CaPbZr2O6 [P4/mmm] by PBE => lowest Γ-point phonon frequency excluding acoustic modes (imaginary reported as negative) -151.1 cm^-1, relative permittivity ε_r (electronic contribution, averaged over directions) 5.685, n_∞ (orientational average) 2.384, double refraction (n_e − n_o) -0.043
InLiO [P4/mmm], +1.5% biaxial strain in the (001) plane, other dimensions held by LDA => lowest Γ-point phonon frequency excluding acoustic modes (imaginary reported as negative) 73.48 cm^-1
CdI2-type nickel dioxide, (0001) in-plane biaxial strain of +1.5%, no out-of-plane cell relaxation by r2SCAN+rVV10 => lowest Γ-point phonon frequency excluding acoustic modes (imaginary reported as negative) 522.8 cm^-1
NbMoTe3 [P2_1/m] by PET-MAD-S 1.6 (machine-learned potential) => lowest Γ-point phonon frequency excluding acoustic modes (imaginary reported as negative) 65.16 cm^-1
zinc silicon nitride (ZnSiN2) [P3m1], (0001)-plane biaxial strain: +2.25% by PBE => lowest Γ-point phonon frequency excluding acoustic modes (imaginary reported as negative) 166.8 cm^-1
Ag4CuInSn2 [Pm] by PET-OMat-S (machine-learned potential) => lowest Γ-point phonon frequency excluding acoustic modes (imaginary reported as negative) 34.42 cm^-1
aluminum nitride (AlN), (0001)-plane biaxial strain: +0.75% by PBE => lowest Γ-point phonon frequency excluding acoustic modes (imaginary reported as negative) 239.8 cm^-1, relative permittivity ε_r (electronic contribution, averaged over directions) 4.563 [measured: unstrained AlN (P63mc): electronic permittivity 4.6]
Tl4SnS4 [P-43m] by LDA => lowest Γ-point phonon frequency excluding acoustic modes (imaginary reported as negative) 23.08 cm^-1
delta-WN [P-6m2], +3.6% uniaxial strain along [1-100] by PET-MAD-S 1.6 (machine-learned potential) => lowest Γ-point phonon frequency excluding acoustic modes (imaginary reported as negative) 390.5 cm^-1
TiSiC2 [P3m1], (0001)-plane biaxial strain: -1% by r2SCAN => lowest Γ-point phonon frequency excluding acoustic modes (imaginary reported as negative) 60.80 cm^-1, relative permittivity ε_r (electronic contribution, averaged over directions) 11.38, n_∞ (orientational average) 3.373
brizziite (sodium antimonate), (0001)-plane biaxial strain: -0.5% by PBEsol => lowest Γ-point phonon frequency excluding acoustic modes (imaginary reported as negative) 151.4 cm^-1, relative permittivity ε_r (electronic contribution, averaged over directions) 3.288, n_∞ (orientational average) 1.813, double refraction (n_e − n_o) -0.221 [measured: unstrained NaSbO3 (R-3): refractive index 1.75 (powder, commercial grade, about 95% pure), size of the birefringence 0.21 (at 589 nm, optically negative, rotary compensator)]
D019 Ti3Ga [P63/mmc], +1.5% uniaxial strain along [11-20] by r2SCAN => lowest Γ-point phonon frequency excluding acoustic modes (imaginary reported as negative) 139.5 cm^-1
ordered InSe0.75S0.25 [P3m1] by PET-OMat-S+D3(BJ) (machine-learned potential) => lowest Γ-point phonon frequency excluding acoustic modes (imaginary reported as negative) 13.65 cm^-1
TiW [Cmmm], (001)-plane biaxial strain: +2% by PBE => lowest Γ-point phonon frequency excluding acoustic modes (imaginary reported as negative) 146.1 cm^-1
Mn2OSe [R-3m] by SevenNet-l3i5 (machine-learned potential) => lowest Γ-point phonon frequency excluding acoustic modes (imaginary reported as negative) 97.85 cm^-1
yttrium tantalate (YTaO4) [P-4m2] by LDA => lowest Γ-point phonon frequency excluding acoustic modes (imaginary reported as negative) -151.6 cm^-1, relative permittivity ε_r (electronic contribution, averaged over directions) 5.960, n_∞ (orientational average) 2.441, double refraction (n_e − n_o) -0.253